Calculated properties

MS-B86bl predicts that Cs3KRb2Au3F3 (Cm) (remark: doubtful: it includes the strain energy of another functional's geometry) has a formation energy of -1.30 eV per atom.

r2SCAN+SOC gives As4GeHg2Si (I-42m) (remark: doubtful: it includes the strain energy of another functional's geometry) a formation energy of 0.02 eV per atom.

DFT (PBEsol) gives FePd5 (P-62m) (remark: doubtful: two programs disagree under PBEsol) a formation energy of -0.05 eV per atom.

MACE-MPA-0 (machine-learned potential) predicts that Ta3V (P4/mmm) has a formation energy of 0.04 eV per atom.

r2SCAN+rVV10 gives Al4CO4 (Cmc2_1) a formation energy of -2.54 eV per atom. Experiment gives Al4CO4 (Cmc21) a formation enthalpy of -2303 kJ/mol (powder, 298.15 K, vapour pressure measurements).

r2SCAN+SOC predicts that Au2Pt3Rh3Zn4 (I4/mmm) has a formation energy of -0.30 eV per atom.

DFT (r2SCAN) predicts that AgF6KPt (P312) has a formation energy of -1.89 eV per atom.

vdW-DF2 predicts that N2SbSc4Te (P-6m2) has a formation energy of -1.25 eV per atom.